Calculated properties

Fe3Ir [No. 71] | r²SCAN | Ir magnetic moment 0.83 μB
Sr3Ni4Ge4 [No. 217] | r²SCAN | Ni magnetic moment 0.35 μB | Ge magnetic moment 0.04 μB
EuSnF7 [P21] | r²SCAN | Eu magnetic moment 5.86 μB
MnNi5Al4 [P4/mmm] | r²SCAN | Mn magnetic moment 3.76 μB
AcGaIO6 [No. 149] | r²SCAN | I magnetic moment 0.11 μB | O magnetic moment 0.12 μB
Sr2MnPt3Si4 [No. 115] | r²SCAN | Mn magnetic moment 3.59 μB
RhPdPt [No. 156] | r²SCAN | Rh magnetic moment 0.86 μB | Pd magnetic moment 0.39 μB | Pt magnetic moment 0.34 μB
Fe3B2 [No. 127] | r²SCAN | B magnetic moment -0.07 μB
VCoRhGa [No. 216] | r²SCAN | V magnetic moment 0.42 μB | Co magnetic moment 1.57 μB | Rh magnetic moment 0.13 μB
NaTcMnAs2 [No. 119] | r²SCAN | Tc magnetic moment 0.06 μB | Mn magnetic moment 3.38 μB | As magnetic moment -0.08 μB
Th3CmO8 [No. 166] | r²SCAN | Cm local moment m_Cm 5.94 μB
Ti3AuO [No. 221] | r²SCAN | Ti magnetic moment 0.40 μB | Au magnetic moment 0.04 μB
NbFe2Pd6 [No. 12] | r²SCAN | Nb magnetic moment -0.26 μB | Fe magnetic moment 3.33 μB
CoNi9Cu2 [No. 123] | r²SCAN | Co magnetic moment 2.11 μB
MoCo2Pt [I-4m2] | r²SCAN | Mo magnetic moment -0.09 μB
Ba12SrCa3 [No. 123] | r²SCAN | Sr magnetic moment 0.03 μB
CeY2Pb7 [Cmmm] | r²SCAN | Ce magnetic moment 1.02 μB
Ba2NiIr3O12 [No. 12] | r2SCAN+U | Ni magnetic moment -0.24 μB
Cs2MnH6 [No. 186] | r²SCAN | Mn magnetic moment 2.38 μB
TlNiF6 [No. 2] | r2SCAN+U | Ni magnetic moment 0.94 μB
NaCl-type neptunium bismuthide | r2SCAN+rVV10 | Np magnetic moment 3.84 μB | Bi magnetic moment -0.11 μB; vs measured: ordered moment 2.42 μB (for Np)
Ba2Ni2Sb2N [No. 12] | r²SCAN | Ni magnetic moment 0.13 μB | N magnetic moment 0.09 μB
CaCrF4 [I4/mcm] | r2SCAN+U | Cr magnetic moment 3.09 μB
Bi12FeO20 [No. 23] | r2SCAN+U | Fe magnetic moment 3.15 μB
BaMn3Ge2 [P63/mmc] | r²SCAN | Ge magnetic moment -0.10 μB
HfZr3Co4 [No. 47] | r²SCAN | Hf magnetic moment -0.20 μB
Ba8RhPt2Zn [P2/m] | r²SCAN | Zn magnetic moment 0.12 μB
CuPuF5 [No. 15] | r²SCAN | Cu magnetic moment -0.55 μB | Pu magnetic moment 4.06 μB
CoRhPt [No. 107] | r²SCAN | Co magnetic moment 2.29 μB | Rh magnetic moment 0.94 μB | Pt magnetic moment 0.38 μB
Cs2Sr2NpO6 [No. 12] | r2SCAN+U | Np magnetic moment 1.08 μB
Fe2RhCu [I4/mmm] | r²SCAN | Fe magnetic moment 3.11 μB | Rh magnetic moment 0.80 μB | Cu magnetic moment 0.11 μB
cesium manganate (Cs2MnO4) [No. 62] | r2SCAN+U | Mn magnetic moment 0.82 μB